Simulation summary

Crystal & Symmetry & Case & Method & Remark & Result & experiment \\
\hline
Al2NbVO8 & No. 216 & 1/1 superlattice & GGA-PBEsol & - & heat of formation -2.59 eV atom⁻¹ & - \\
NiCo3Al2 & No. 123 & - & PET-OMat-S (machine-learned potential) & - & polycrystalline shear modulus in the Voigt-Reuss-Hill approximation 83.65 GPa; polycrystalline Young's modulus (Hill) 216.3 GPa; elastic stiffness c11 220.5 GPa; elastic stiffness c12 153.2 GPa; elastic stiffness c13 147.4 GPa; elastic stiffness c33 231.0 GPa & - \\
BaSrMgZnN & No. 47 & 3/3 superlattice & HSE & - & V/N 26.1 A^3/atom & - \\
L12 SnNi3 & - & - & WC & - & theoretical electronic band gap 0.00 eV & SnNi3 (P63/mmc): band gap = 0 eV (a metal, no gap) \\
Mg2SnGeO6 & No. 12 & 1/1 superlattice & HSE & - & lowest photon energy hν with α ≥ 10 μm⁻¹ 5.542 eV; reflectance R at λ = 589 nm 9.187 %; real part of the complex refractive index at 589 nm 1.870; absorption index k at 589 nm 0.000; real part of the complex refractive index at 193 nm 2.093; absorption index k at 193 nm 0.260 & - \\
YLuCr2O8 & No. 119 & 1/1 superlattice & SevenNet-l3i5 (machine-learned potential) & - & V/N 13.3 A^3/atom & - \\
LiHg2InS4 & No. 82 & - & LDA & - & CBM effective mass 0.13 m_e & - \\
TaNbV4 & No. 216 & - & WC & doubtful: it includes the strain energy of another functional's geometry & heat of formation -0.07 eV atom⁻¹ & - \\
LaYCo2Bi4 & No. 99 & 1/1 superlattice & GGA-PBEsol & - & density 10.19 g/cm^3; average nearest-neighbour interatomic distance 2.889 Å; length of lattice vector a 4.487 Å; unit-cell parameter c 9.565 Å; average nearest-neighbor distance around La (CN = 13) 3.349 Å; average nearest-neighbor distance around Y (CN = 13) 3.249 Å & - \\
Ti2Cr & No. 139 & - & r²SCAN & - & average DOS within approximately ±0.4 eV of the Fermi level 1.522 states/eV per atom & - \\
Ru3AsP & No. 156 & 1/1 superlattice & r²SCAN & - & average DOS within approximately ±0.4 eV of the Fermi level 0.595 states/eV per atom & - \\
AgRuRh2Co2 & No. 25 & 1/1 superlattice & PET-OMat-S (machine-learned potential) & - & polycrystalline shear modulus in the Voigt-Reuss-Hill approximation 82.54 GPa; polycrystalline Young's modulus (Hill) 206.6 GPa; highest phonon frequency at q = 0 for the cell used in the calculation 222.5 1/cm; Poisson's ratio (Hill) 0.252; longitudinal sound velocity v_l (polycrystalline) 4.819 km/s; speed of sound (shear waves, polycrystal) 2.777 km/s & - \\
PbAt2 & - & ultrathin sheet & HSE12 & - & theoretical electronic band gap 2.92 eV & - \\
TaNbCSe2 & - & ultrathin sheet, bilayer, one layer rotated by 180°, Se directly above Nb & r2SCAN+D3(BJ) & - & length of lattice vector a 3.321 Å; average nearest-neighbour interatomic distance 2.386 Å; separation of the outermost nuclei along the surface normal 14.88 Å; spacing d between monolayer centers in the bilayer 9.009 Å & - \\
LaFI2 & - & sheet, two layers, parallel, I over La & r²SCAN & - & electron affinity (EA) 3.68 eV & - \\
Ta3Zn & No. 223 & - & r²SCAN & - & length of lattice vector a 5.149 Å; density 14.80 g/cm^3; average nearest-neighbour interatomic distance 2.651 Å; average nearest-neighbor distance around Ta (CN = 14) 2.992 Å & - \\